HSE06 run on hcp Al in P63/mmc, +1.6% uniaxial deformation along [0001] (remark: doubtful: the k-mesh, or the interpolation on it, may be too coarse) finished: cell volume per atom = 16.5 Å^3/atom [expt.: unstrained Al (Fm-3m): volume = 16.41 Å³/atom (diffraction)]
r2SCAN+SOC run on Ba2HfO4 in I4/mmm finished: cell volume per atom = 16.7 Å^3/atom
PBEsol run on Ba4PbSeI2 in P2/m, -4.5% biaxial strain in the (001) plane finished: cell volume per atom = 39.5 Å^3/atom
r2SCAN+SOC run on TiNbF6 in Fm-3m (remark: doubtful) finished: magnetic moment per atom = 0.02 μB per atom
SevenNet-l3i5 (machine-learned potential) run on Co4ZnSi3 in R3 finished: arithmetic mean of the Voigt and Reuss shear moduli = 78.96 GPa, polycrystalline Young's modulus (Hill) = 209.4 GPa, elastic stiffness constant C11 = 314.1 GPa, elastic stiffness constant C12 = 150.5 GPa, elastic stiffness constant C13 = 142.2 GPa, elastic stiffness constant C33 = 307.6 GPa
PBEsol run on La2Pt2CuAuZn4 in P-4m2, +1.5% uniaxial deformation along [110] finished: cell volume per atom = 18.9 Å^3/atom
rev-vdW-DF2 run on N in P63/mmc, -1% isotropic strain within the (0001) plane finished: electron effective mass m* = 1.76 m0
HSE06 run on Mg2ScNbO6 in Fm-3m finished: cell volume per atom = 12.4 Å^3/atom
PBEsol run on Sb2InSn in P4/mmm, -2% isotropic strain within the (001) plane finished: cell volume per atom = 26.8 Å^3/atom
MS-PBEl run on Li2HPSe4 in P1 (remark: doubtful: it includes the strain energy of another functional's geometry) finished: formation energy per atom = -0.51 eV per atom
PBEsol run on InMn2Rh3 in P4/mmm (remark: doubtful) finished: RI at 589 nm = 3.189
r2SCAN run on Ga3AlN3Sb in Pm finished: D_calc = 5.269 g/cm³, average nearest-neighbor distance = 1.999 Å, lattice parameter a = 5.188 Å, unit-cell edge length b = 3.255 Å, unit cell dimension c = 7.464 Å, conventional-cell β = 91.11 °
rVV10 run on MgMnSi in P4/nmm finished: K_0 = 95 GPa
HSE06 run on SrPdCuAsSb in P4/nmm (remark: doubtful: it includes the strain energy of another functional's geometry) finished: formation energy per atom = -0.72 eV per atom
MACE-MPA-0+D3(BJ) (machine-learned potential) run on C6H16O14 in P-1 finished: cell volume per atom = 7.9 Å^3/atom [expt.: volume = 7.50 Å³/atom (295 K, diffraction)]
PBEsol run on MnIr3Al2 in P-3m1, parallel spins finished: magnetic moment per atom = 0.67 μB per atom
r2SCANh run on Ca2HgO2I2 in C2/m finished: computed E_g^dir = 3.746 eV, median energy of optical transitions = 7.316 eV
PBEsol run on BaCu2O2 in I41/amd finished: computed E_g^dir = 1.261 eV
PBEsol run on ilmenite-type NiTiO3, +2% strain along [0001], no Poisson relaxation finished: magnetic moment per atom = 0.40 μB per atom [expt.: unstrained NiTiO3 (R-3): saturation moment per atom = 0.446 μB (in a saturating field, 1.5 K, pulsed-field magnetisation)]
SOGGA run on C10F22 in P-1 finished: electron effective mass m* = 2.67 m0
PET-OMat-S (machine-learned potential) run on W3Si2 in P4/mbm finished: arithmetic mean of the Voigt and Reuss shear moduli = 70.75 GPa, polycrystalline Young's modulus (Hill) = 192.7 GPa, elastic stiffness constant C11 = 294.0 GPa, elastic stiffness constant C12 = 204.8 GPa, elastic stiffness constant C13 = 202.3 GPa, elastic stiffness constant C33 = 288.1 GPa
HSE06 run on Lu2NBi in P4/nmm (remark: doubtful: the k-points may have missed a band edge, or a crossing of bands) finished: computed E_g^dir = 0.167 eV
r2SCAN+rVV10 run on CuPdSn2S6 in Cm finished: formation energy per atom = -0.40 eV per atom
vdW-DF-cx run on LaRu2Zn2C in P4/mmm finished: K_0 = 166 GPa